Calculated properties

According to PBEsol, TiCdLiNaO4 [I-4] (under biaxial strain of +3% in the (001) plane, other dimensions fixed) has a strain energy of 10.96 meV per atom and an average in-plane stress (σ_xx + σ_yy)/2 (tensile > 0) of 4.110 GPa.

At the PBEsol+D3(BJ) level, Ga3InP3Sb [P3m1] (external pressure of 3 GPa) (remark: without LO-TO splitting) shows an ω_max(Γ) of 398 1/cm.

At the r²SCAN+SOC level, NbMo4Pt2Rh [P-4m2] shows a ΔE_f of -0.24 eV per atom.

At the PET-MAD-S 1.6 (machine-learned potential) level, GaSr2Ge [Amm2] shows a volume per atom of 29.6 Å³ per atom.

According to rigid-ion Morse (force field), SrBaGe2O6 [Fm-3m] has a lowest optical phonon frequency at Γ (imaginary shown as negative) of 149.8 1/cm.

According to r²SCAN+rVV10, SnPbSSe [P2/m] (under uniaxial strain of -0.5% in the [100] direction) has a strain energy of 0.093 meV per atom and a stress along the uniaxial loading direction (positive for tension) of -0.223 GPa.

According to PBEsol, InAl3PSb3 [R3m] (-3% uniaxial strain along [11-20]) has a strain energy of 6.610 meV per atom and a stress along the uniaxial loading direction (positive for tension) of -2.536 GPa.

At the PBEsol level, OsCsF6 [R-3] shows a Hill shear modulus of 5.76 GPa, a Young's modulus (Voigt–Reuss–Hill average) of 14.43 GPa, an elastic constant C11 of 19.61 GPa, an elastic constant C12 of 4.46 GPa, an elastic constant C13 of 3.74 GPa and an elastic constant C33 of 24.82 GPa.

According to r²SCAN, TlPS2Se2 [P1] has a lowest optical phonon frequency at Γ (imaginary shown as negative) of 53.51 1/cm, an average electronic part of the relative permittivity of 7.253 and a long-wavelength refractive index n_∞ averaged over polarisation directions of 2.693.

According to MS1, Sn3Si5 [R3m] (external pressure of 2 GPa) has a volume per atom of 24.8 Å³ per atom.

According to LDA, MgSe2 [R-3m] (biaxially strained by +1.2% in the (0001) plane) has a volume per atom of 25.0 Å³ per atom.

According to PET-MAD-S 1.6 (machine-learned potential), SnGe3S8 [P-4] has a ΔE_f of -0.43 eV per atom.

According to PBEsol, KCdSbCl6 [P312] (-1% biaxial strain in the (0001) plane) has a static k value of 10.7.

According to HSE06, Na3HF2 [Immm] (+1.6% uniaxial strain along [001], other dimensions held) has a computed lowest direct band-gap energy E_dir of 6.794 eV.

According to PET-MAD-S 1.6 (machine-learned potential), CuLiFrPo2 [I-4m2] (remark: doubtful: it relaxed to a cell whose proportions differ from the given one's by over 8%; without LO-TO splitting) has an ω_max(Γ) of 339 1/cm.

At the r²SCAN+rVV10 level, Cu7Ag [P4/mmm] shows a computed band gap of 0.00 eV.

According to HSE06, L21 AlFeCo2 (uniaxial [111] strain of +1.5%, laterally clamped) has a density of states within about 0.2 eV of the Fermi energy of 0.508 states/eV per atom, a spin polarization around the Fermi energy of -46.39 %, a largest local spin magnetic moment μ_spin of 3.186 μB, a strain energy of 2.010 meV per atom and a stress along the uniaxial loading direction (positive for tension) of 4.077 GPa. When CoFe0.5Al0.5 (Pm-3m) is measured, the ordered moment is 2.68 μB (film, 10 nm, for Fe, 300 K, XMCD sum rules).

At the LDA level, Al2AuPt2Ru [P-4m2] (lattice parameters set to RuPt2CuAl2 values) shows a computed band gap of 0.00 eV.

At the HSE06 level, CdSc2Mg [Fm-3m] shows a computed band gap of 0.00 eV.

At the r²SCAN level, K2NaP [F-43m] shows an effective mass of electrons of 0.19 m_e.

At the r²SCAN level, TlBiF6 [R-3] (remark: doubtful: it relaxed to a cell whose proportions differ from the given one's by over 8%) shows a static k value of 10.8.

At the HISS level, HgZr5 [P4/mmm] (lattice parameters set to Zr5Zn values) shows a computed band gap of 0.00 eV.

At the HSE06 level, Sn2Ag2Ni [P-6m2] shows a lowest optical phonon frequency at Γ (imaginary shown as negative) of 72.69 1/cm.

According to r²SCAN, WIr4Al3 [P4/mmm] (on the lattice of WCu4Al3) has a basal-plane resistivity due to electron-phonon scattering at 300 K of 6.187 uOhm cm, a c-axis electron-phonon resistivity at 300 K of 6.567 uOhm cm, an EPC constant λ of 0.343 and a mean free path l_e of conduction electrons at 300 K of 30.38 nm.

At the rigid-ion Morse (force field) level, BaZn2O3 [Immm] (remark: doubtful: it relaxed to a cell whose proportions differ from the given one's by over 8%) shows a Hill shear modulus of 49.66 GPa, a Young's modulus (Voigt–Reuss–Hill average) of 131.1 GPa, a ν_VRH of 0.320, a polycrystalline longitudinal sound velocity of 5.260 km/s, a polycrystalline shear wave velocity of 2.704 km/s and a Θ_D (elastic) of 384.6 K.

According to HSEsol, AlFeRh2 [P4/mmm] has a volume per atom of 13.0 Å³ per atom.

At the MACE-MPA-0 (machine-learned potential) level, tetragonal zircon VBiO4 [I4_1/amd] (biaxially strained by +1.6% in the (001) plane) shows a strain energy of 3.585 meV per atom and an average in-plane stress (σ_xx + σ_yy)/2 (tensile > 0) of 2.303 GPa.

At the PBEsol level, pyrite-type PtN2 (under uniaxial strain of -1.5% in the [001] direction) shows a computed band gap of 1.62 eV.

According to LDA, Cd2SSe [I4_1/amd] has a density of states within about 0.4 eV of the Fermi energy of 0.281 states/eV per atom.

According to r²SCAN+D3(BJ)-ATM, NbSbP2O10 [P4mm] has an average electronic part of the relative permittivity of 3.696, a long-wavelength refractive index n_∞ averaged over polarisation directions of 1.923 and a birefringence (n_e − n_o) of 0.015.

According to HSE03, Ir2CoScB2 [Cccm] (biaxially strained by -1% in the (010) plane) has a density of states within about 0.4 eV of the Fermi energy of 0.280 states/eV per atom, a strain energy of 3.627 meV per atom and an average in-plane stress (σ_xx + σ_yy)/2 (tensile > 0) of -4.838 GPa.

At the PET-OMat-S+D3(BJ) (machine-learned potential) level, Ca2SbN3 [C2/c] (remark: without LO-TO splitting) shows an ω_max(Γ) of 651 1/cm.